Calculated properties

optB88-vdW run on Pb3Sn2SeTe4 [I4/mmm] finished: ΔH_f = -0.42 eV atom⁻¹
r2SCAN run on BaIrIn₄ [Pmma] finished: average volume per atom = 25.6 Å³/atom [measured: volume = 25.03 Å³/atom (273 K, diffraction)]